- CsCl-type ScRu: AM05 atomic volume 15.9 Å^3/atom; vs measured: volume = 16.43 Å³/atom (diffraction)
- Pb2NbO2(SeO3)2Cl [P21]: revPBE+D3 (remark: D3 may have made this false) atomic volume 17.1 Å^3/atom; vs measured: volume = 16.40 Å³/atom (293 K, diffraction)
- K2Te [Fm-3m]: r²SCANh atomic volume 45.6 Å^3/atom; vs measured: volume = 45.15 Å³/atom (diffraction)
- Cu2Sb [P4/nmm]: hybrid DFT (HSE06) atomic volume 16.4 Å^3/atom; vs measured: volume = 16.28 Å³/atom (diffraction)
- LiEuPSe4 [Ama2]: r²SCAN+D4 atomic volume 25.4 Å^3/atom
- cubic perovskite BaIrO3: AM05 atomic volume 12.8 Å^3/atom; vs measured: volume = 13.79 Å³/atom (diffraction)
- HfRh3 [Pm-3m]: BEEF-vdW atomic volume 15.5 Å^3/atom; vs measured: volume = 14.96 Å³/atom (diffraction)
- Mn4Nb2O9 [P-3c1]: DFT (LDA) atomic volume 10.7 Å^3/atom; vs measured: volume = 10.96 Å³/atom (diffraction)